Calculated properties

| formula | symmetry | observed | theory | result |
|---|---|---|---|---|
| Na2VO2N | C2221, No. 20 | - | r²SCAN+rVV10 | magnetization M 0.00 Bohr magnetons per atom |
| ScMg3Pt4 | Im-3m | - | r²SCAN | ρ 11.58 g/cc; energy above the convex hull of competing phases 35 meV atom⁻¹; cohesive energy 4.98 eV atom⁻¹; density of states at the Fermi level 0.42 per eV per atom |
| LiBe2F5 | P21 | - | r²SCAN, of the electrons alone, at long wavelengths | Δn 0.002; index of refraction (n) 1.342 |
| SrGeS2 | P21/c | - | r²SCANh | calculated energy band gap 2.32 eV |
| Ho2CoGe6 | Amm2, No. 38 | - | PBEsol | fully quasi-harmonic average linear thermal expansivity at 300 K using the PBEsol functional 13.5 ppm/K; PBEsol share of the thermal expansion from γ > 0 modes offset by γ < 0 modes at 300 K 0.0 % |
| cubic Laves phase HfZn2 | - | volume = 16.34 Å³/atom (diffraction) | r²SCAN | volume 16.1 Å³/atom |
| LiSb3O8 | P21/c, No. 14 | - | r²SCAN, averaged at 300 K | average hole effective mass 1.73 m_e |
| K2HfAs6O12 | P-3, No. 147 | - | HSE06 | calculated energy band gap 4.40 eV |